{"compound": "Ca3PbF8", "space_group": "Pm-3m", "method": "GGA-PBE", "remark": "without LO-TO splitting", "highest phonon wavenumber at q = 0 (without LO–TO splitting) [cm⁻¹]": 378}
{"compound": "rhombohedral Zn5STe4", "space_group": "R3m", "method": "PET-MAD-S 1.6 (machine-learned potential)", "remark": "without LO-TO splitting", "highest phonon wavenumber at q = 0 (without LO–TO splitting) [cm⁻¹]": 304}
{"compound": "rhombohedral In2PCl", "space_group": "R3m", "method": "PET-OMAD-S+D3(BJ) (machine-learned potential)", "remark": "without LO-TO splitting", "highest phonon wavenumber at q = 0 (without LO–TO splitting) [cm⁻¹]": 337}
{"compound": "In3GaSe4", "space_group": "P3m1", "system": "+1% uniaxial strain along [0001]", "method": "PET-OMAD-S+D3(BJ) (machine-learned potential)", "remark": "without LO-TO splitting", "highest phonon wavenumber at q = 0 (without LO–TO splitting) [cm⁻¹]": 261}
{"compound": "rock-salt ZrN", "space_group": "Fm-3m", "system": "+2% biaxial strain in the (001) plane, other dimensions held", "method": "DFT-LDA", "remark": "without LO-TO splitting", "highest phonon wavenumber at q = 0 (without LO–TO splitting) [cm⁻¹]": 512}
{"compound": "cubic lanthanum aluminum oxide", "space_group": "Pm-3m", "method": "GGA-PBEsol", "remark": "without LO-TO splitting", "highest phonon wavenumber at q = 0 (without LO–TO splitting) [cm⁻¹]": 680}
{"compound": "hexagonal AgGaO2", "space_group": "P63/mmc", "system": "on the lattice of ScAgO2", "lab value": "unstrained AgGaO2 (3-layer polytype, R-3m): highest zone-centre phonon 674 cm⁻¹ (powder, Raman)", "method": "r²SCAN", "remark": "without LO-TO splitting", "highest phonon wavenumber at q = 0 (without LO–TO splitting) [cm⁻¹]": 615}
{"compound": "trigonal ZnMgO2", "space_group": "P3m1", "method": "GGA-PBEsol", "remark": "without LO-TO splitting", "highest phonon wavenumber at q = 0 (without LO–TO splitting) [cm⁻¹]": 535}
{"compound": "RbAgI2", "space_group": "P-3m1", "system": "at 3 GPa", "method": "PET-MAD-S 1.6 (machine-learned potential)", "remark": "without LO-TO splitting", "highest phonon wavenumber at q = 0 (without LO–TO splitting) [cm⁻¹]": 127}
{"compound": "cubic Ag3NaS2", "space_group": "Fd-3m", "method": "DFT-LDA", "remark": "without LO-TO splitting", "highest phonon wavenumber at q = 0 (without LO–TO splitting) [cm⁻¹]": 310}
{"compound": "cubic PtMg2Li", "space_group": "Fm-3m", "system": "-0.5% biaxial strain in the (001) plane", "method": "GGA-PBEsol", "remark": "without LO-TO splitting", "highest phonon wavenumber at q = 0 (without LO–TO splitting) [cm⁻¹]": 371}
{"compound": "B2 ScMg", "space_group": "Pm-3m", "system": "on the lattice of MgLu", "method": "DFT-LDA", "remark": "without LO-TO splitting", "highest phonon wavenumber at q = 0 (without LO–TO splitting) [cm⁻¹]": 240}